Calculated properties

## Sr2Fe3O3S2 (Pbam)
GAM results
D(E) averaged from about 0.4 eV below to about 0.4 eV above E_F: 0.396 states/eV per atom
near-E_F spin polarization: -73.87 %
highest spin moment of any atom: 3.484 Bohr magnetons
experiment: ordered moment = 3.75 μB (for Fe, 2 K, neutron powder diffraction)

## calcium ferrite-type CaAl2O4 (Pnma), -1.5% biaxial strain in the (001) plane
r2SCAN results
cell length a: 8.781 Å
b lattice parameter: 2.825 Å
unit cell dimension c: 10.42 Å
calculated density: 4.061 g cm⁻³
average nearest-neighbor distance: 1.966 Å
shortest O nearest-neighbour distance: 1.903 Å
experiment: CaAl2O4 (Pnma): a = 8.92, b = 2.871, c = 10.316 Å (powder, X-ray diffraction, on the paper's own axes); unstrained CaAl2O4 (P21/c): density = 2.98 g/cm³ (printed as relative density)

## Ga4AsBi3 (P-43m)
PBEsol results
incompressibility: 47 GPa

## SnGa4Te7 (Pc)
HSE06 results
computed E_g (direct): 1.789 eV
harmonic average of the effective mass of holes over crystal directions: 0.478 m_0

## BaLiBi (P63/mmc), +1.8% shear strain between [0001] and [1-100]
PBEsol results
computed E_g (direct): 0.551 eV

## T′-type La326
PBEsol results
D(E) averaged from about 0.4 eV below to about 0.4 eV above E_F: 0.487 states/eV per atom

## N (P-1), -1.5% uniaxial strain along [010]
GAM results
computed bandgap: 6.61 eV
experiment: N2 (Pa-3): optical gap = 8.5 eV (film, 6 K, VUV absorption)

## C18H8N4O2 (C2/m)
DD-PBE0 results
computed bandgap: 3.69 eV

## Cs2PbTe2 (Ibam), +2.4% biaxial strain parallel to (001)
evGW@r2SCAN results
computed bandgap: 2.78 eV

## CoPd5 (Cmmm), P = 5 GPa
LDA (VWN) results
D(E) averaged from about 0.2 eV below to about 0.2 eV above E_F: 1.482 states/eV per atom
near-E_F spin polarization: -51.72 %
highest spin moment of any atom: 2.114 Bohr magnetons

## Ta3WFe2 (P4/mmm)
PBEsol results
cell length a: 3.118 Å
unit cell dimension c: 9.192 Å
calculated density: 15.57 g cm⁻³
average nearest-neighbor distance: 2.671 Å

## B2AsBi (R3m), on the lattice of B2AsSb
PET-MAD-S 1.6 (machine-learned potential) results
incompressibility: 142 GPa

## Na2SrSe2 (P-3m1)
r2SCAN results
Debye temperature from elastic constants: 266.1 K

## MgMnPd6 (I4mm)
PBEsol results
ΔH_f: -0.32 eV/atom

## Sr3Cu2Fe2O5S2 (I4/mmm), -1% biaxial strain parallel to (001)
SevenNet-l3i5 (machine-learned potential) results
strain energy E_s: 1.767 meV per atom
direction-averaged in-plane stress σ_ip (positive for tension): -1.913 GPa

## V2Se3 (R-3c)
r2SCAN results
remark: not the ground state; doubtful
calculated density: 6.084 g cm⁻³
average nearest-neighbor distance: 2.476 Å
cell length a: 6.181 Å
unit cell dimension c: 16.77 Å
mean distance between the selenium site and the 4 closest atoms: 2.504 Å

## AuSnSb (P2_13)
PBEsol results
cell length a: 6.631 Å
calculated density: 9.965 g cm⁻³
average nearest-neighbor distance: 2.748 Å

## ZnCuMo2O8 (P-1), P = 4 GPa
r2SCAN results
maximum first-shell O–neighbour separation r_max: 2.192 Å
volumetric strain: -5.348 %

## KCrS2O8 (P-3)
MACE-MPA-0 (machine-learned potential) results
atomic volume: 14.3 Å³ per atom

## Co5Au (Cmmm), constrained to the Pd5Au lattice
r2SCAN results
computed bandgap: 0.00 eV

## ZnRhSi2 (P4/nmm), +1.5% uniaxial strain parallel to [010]
r2SCAN results
unit cell dimension c: 9.139 Å
calculated density: 6.387 g cm⁻³
average nearest-neighbor distance: 2.442 Å
shortest Rh nearest-neighbour distance: 2.385 Å
maximum first-shell Rh–neighbour separation r_max: 2.709 Å
mean ε_trans: -0.491 %

## CeBiO2Te (P2_1/m)
PBEsol results
atomic volume: 21.9 Å³ per atom

## hemusite (Cu6SnMoS8), under +1.8% shear between [110] and [001]
HSE06 results
remark: doubtful
effective mass of electrons: 1.97 m_0

## Co3Pd (Imm2)
r2SCAN results
computed bandgap: 0.00 eV

## Ba3SrMg4 (P4/mmm)
r2SCAN results
atomic volume: 40.5 Å³ per atom

## Zr5In3 (Cmmm)
PET-OMAD-S (machine-learned potential) results
min. optical phonon freq. at Γ (imag. as negative): 88.67 cm⁻¹

## NbRh2Cu3Al2 (P3m1)
PBEsol results
ΔH_f: -0.25 eV/atom

## bismuth tungstate (Bi2WO6) (Aea2)
PBEsol results
atomic volume: 13.8 Å³ per atom
experiment: Bi2WO6 (Pca21): volume = 13.53 Å³/atom (296 K, diffraction)

## Ba2CaCu2Tl2O8 (I4/mmm), at 4 GPa
r2SCAN results
D(E) averaged from about 0.4 eV below to about 0.4 eV above E_F: 0.142 states/eV per atom

## Mg3Sc2Co2 (C2/m), -0.8% uniaxial strain parallel to [001]
PBEsol results
D(E) averaged from about 0.2 eV below to about 0.2 eV above E_F: 0.712 states/eV per atom
strain energy E_s: 0.131 meV per atom
uniaxial stress σ (positive in tension): -0.371 GPa

## In3Ga5Se5S3 (P3m1), +1.5% biaxial strain parallel to (0001)
PET-OMat-S+D3(BJ) (machine-learned potential) results
atomic volume: 25.6 Å³ per atom

## PtOF3 (C2/m), constrained to the NiOF3 lattice
HISS results
computed bandgap: 0.00 eV